DFT results

Formula; Space group; System; experiment; Functional; Remark; Result
NiSnZr4; P4/mcc, #124; tin-site antimony, site fraction 1/4; -; MACE-MPA-0 (machine-learned potential); -; energy of substitution -0.40 eV
NbRu2Ti (110) surface; P4/mmm, #123; 6.5 Å thin film; -; PBEsol; -; workfunction 4.60 eV
Ag2S6Sc2Sn; C2/m, #12; -; -; r2SCAN+rVV10; -; atomic volume 20.6 Å³/atom
Co3PtRh (11-20) surface; R3m, #160; 5.2 Å thin film; -; PBEsol; -; surface energy σ 2.49 J m⁻²
Rb2NaYCl6; Fm-3m; -; -; SevenNet-0 (machine-learned potential); -; atomic volume 31.5 Å³/atom
OsRuP4; P2/m; -; -; PBEsol; -; "isotropic aggregate VS 4.422 km s⁻¹; elastic Debye temperature θD 597.7 K"
CdHgMgS3; P3m1, #156; mercury-site gallium (site 2 of 2), site fraction 1/6; -; r2SCAN; -; "lattice parameter a 4.128 angstrom; c lattice constant 19.96 angstrom; average bond length at the dopant site (4 nearest neighbors) 2.305 angstrom; volume change per atom -0.501 %"
AgAlLa4 (101) surface; P4/mmm, #123; 10.9 Å thin film; -; r2SCAN; -; "average nearest-neighbor distance 3.158 angstrom; slab thickness d between the centres of the outermost atoms 10.09 angstrom; shortest interatomic distance d_min 3.087 angstrom"
Cr2N5NbTi2; I4mm, #107; neutral missing chromium atom (site 2 of 2), 50 atoms per supercell; -; PBEsol; not the ground state; "density of states N(E) averaged over approximately EF ± 0.4 eV 0.514 states/eV per atom; near-EF spin polarization 25.22 %; highest spin magnetic moment among all atomic sites 2.046 μ_B"
CeRu4P12; Im-3; neutral P vacancy, 34-atom cell, from the pure elements; -; r2SCAN; doubtful: it includes the strain energy of another functional's geometry; formation enthalpy 3.38 eV
CaRhZn; C2/m; neutral Ca vacancy, 36-atom cell; -; PBEsol; doubtful: it relaxed to a cell whose proportions differ from the given one's by over 8%; density of states N(E) averaged over approximately EF ± 0.4 eV 0.569 states/eV per atom
Ag2In5; I4/mmm, #139; indium-site cadmium (site 2 of 3), site fraction 1/25; -; MS-B86bl; -; density of states N(E) averaged over approximately EF ± 0.4 eV 0.394 states/eV per atom
Lu2NbO8Ta; P2, #3; neutral missing lutetium atom (site 2 of 2), 24 atoms per supercell; -; r2SCAN+D3(BJ); -; "net spin magnetic moment per cell 3 μ_B; highest spin magnetic moment among all atomic sites 0.566 μ_B"
PtTe2Ti6; P-62m, #189; neutral missing titanium atom (11-fold site), 27-atom cell, chemical potentials of the pure elements; -; r2SCAN+SOC; doubtful: it includes the strain energy of another functional's geometry; formation enthalpy 1.28 eV
Ni6Si7Ge; Pm; -; -; PET-OMat-S (machine-learned potential); -; atomic volume 13.2 Å³/atom
BrHPbSe; C2/m, #12; bromine-site iodine, site fraction 1/6; -; LDA; doubtful: it includes the strain energy of another functional's geometry; energy of substitution 0.38 eV
baddeleyite-type hafnium dioxide; -; oxygen-site bromine (3-fold site), site fraction 1/16; -; HSE06; -; "lattice parameter a 5.239 angstrom; unit-cell parameter b 5.303 angstrom; c lattice constant 5.333 angstrom; average bond length at the dopant site (3 nearest neighbors) 2.554 angstrom; volume change per atom 4.709 %"
FeNbNi2 (100) surface; I4/mmm, #139; 7.2 Å thin film; -; r2SCAN; -; "density of states N(E) averaged over approximately EF ± 0.2 eV 0.814 states/eV per atom; near-EF spin polarization -24.98 %; highest spin magnetic moment among all atomic sites 3.077 μ_B"
S2Sc6Se3Si (010) surface; C2/m, #12; 16.8 Å thin film; -; HSEsol; -; computed E_gap 0.00 eV
Sc6MnAs2; P-62m; -; -; HISS; -; computed E_gap 0.00 eV
Cu3In (100) surface; I4/mmm, #139; 7.6 Å thin film; -; BEEF-vdW; -; density of states N(E) averaged over approximately EF ± 0.2 eV 0.364 states/eV per atom
Cs2Pt3S4; Fmmm, #69; -; a = 6.39, b = 10.86, c = 13.6 Å (diffraction, on the paper's own axes); PBEsol; -; "density ρ 6.843 g cm⁻³; average nearest-neighbor distance 2.639 angstrom; lattice parameter a 6.418 angstrom; unit-cell parameter b 10.90 angstrom; c lattice constant 13.58 angstrom; mean Pt–neighbor distance (4 nearest neighbors) 2.345 angstrom"
CeCuOS; P4/nmm; neutral S interstitial, 32-atom cell; -; PBEsol; -; "density of states N(E) averaged over approximately EF ± 0.4 eV 1.647 states/eV per atom; near-EF spin polarization 61.70 %; net spin magnetic moment per cell 5.533 μ_B; highest spin magnetic moment among all atomic sites 0.656 μ_B"
AuGaS2 (11-20) surface; R-3m, #166; 7.2 Å thin film; -; r2SCAN; -; electron affinity (EA) 3.95 eV
SrV3O7; Pmmn; Cl substituting for O (2-fold site), 7.14% Cl; -; MVS; -; computed occupied-unoccupied gap 0.638 eV
BiSb3Te6; -; (010)-oriented film, ≈8-Å-thick layer with the outermost Te substituted by Se, indices in the ordered crystal's lattice basis; -; HISS; -; electron affinity (EA) 4.26 eV
Ga2O4V; Imma, #74; vanadium-site hafnium, site fraction 1/4; -; r2SCAN; -; "density of states N(E) averaged over approximately EF ± 0.4 eV 0.108 states/eV per atom; near-EF spin polarization 12.81 %; net spin magnetic moment per cell 2.825 μ_B; highest spin magnetic moment among all atomic sites 2.255 μ_B"
Pb2SeSn2Te3 (100) surface; C2/m, #12; 14.5 Å thin film; -; PBEsol; -; surface energy σ 0.43 J m⁻²
AlCoIrTa; R3m, #160; neutral missing iridium atom, 32 atoms per supercell; -; rev-vdW-DF2; doubtful; "net spin magnetic moment per cell 0.333 μ_B; highest spin magnetic moment among all atomic sites 1.169 μ_B"
tetragonal Fe2B; I4/mcm; -; ordered moment = 1.9 μB (tetragonal CuAl2-type, for Fe); r2SCAN+rVV10; -; "density of states N(E) averaged over approximately EF ± 0.4 eV 0.462 states/eV per atom; near-EF spin polarization -44.26 %; highest spin magnetic moment among all atomic sites 2.496 μ_B"
scandium oxyorthosilicate; I41/amd, #141; neutral missing scandium atom, 32 atoms per supercell; -; r2SCAN; -; "computed widest DOS gap near the Fermi level EF 2.966 eV; computed occupied-unoccupied gap 0.000 eV"
Hf2Se6Ta; C2/m, #12; two-dimensional (2D) nanosheet, 1 ML; -; rev-vdW-DF2; doubtful; workfunction 5.15 eV